Calculated properties

Formula & Symmetry & Case & Functional & Atomic volume [A^3/atom] & experimental value \\
\hline
orthorhombic Ga2AlAs3 & Imm2 & - & DFT (PBEsol) & 23 & - \\
2H-tungsten diselenide & P6_3/mmc & -1.6% (0001) biaxial strain & PET-OMAD-S+D3(BJ) (machine-learned potential) & 18 & unstrained WSe2 (P63/mmc): volume = 20.15 Å³/atom (diffraction) \\
GdBi3Fe4O12 & Pm & - & PBE+U & 12 & - \\
rhombohedral Li7Cu2N3 & R-3m & - & MACE-MPA-0+D3(BJ) (machine-learned potential) & 10 & - \\
WMoS2Se2 & P3m1 & -2.4% biaxial strain in the (0001) plane & GFN1-xTB (tight binding) & 18 & - \\
YSc2P3 & P4/mmm & - & BLYP & 21 & - \\
AlTaO4 & P-4m2 & - & SevenNet-0 (machine-learned potential) & 10 & AlTaO4 (C2/m): volume = 11.73 Å³/atom (diffraction) \\
trigonal Ga2InN2As & P3m1 & under an applied pressure of 6 GPa & DFT (PBEsol) & 15 & - \\
rhombohedral TaZrCN & R3m & - & SevenNet-l3i5 (machine-learned potential) & 12 & - \\
hexagonal Rb4CuAsBr3 & P-6m2 & - & PET-OMat-S (machine-learned potential) & 44 & - \\
antiferrodistortive strontium titanate & - & - & CHGNet 0.3.0 (machine-learned potential) & 12 & volume = 11.84 Å³/atom (diffraction) \\
orthorhombic AlB7N8 & Imm2 & - & DFT-LDA & 9 & - \\
monoclinic Ru2CoNiSi8 & Cm & - & DFT (r2SCAN) & 14 & - \\
orthorhombic lead selenide (PbSe) & Cmcm & under an applied pressure of 4 GPa & rev-vdW-DF2 & 26 & PbSe (Fm-3m) at ambient pressure: volume = 28.71 Å³/atom (diffraction) \\
HgCd2S2Se & P3m1 & - & DFT (PBE) & 28 & - \\
WTiO4 & Pmn21 & -1% biaxial strain in the (001) plane & DFT (r2SCAN) & 11 & - \\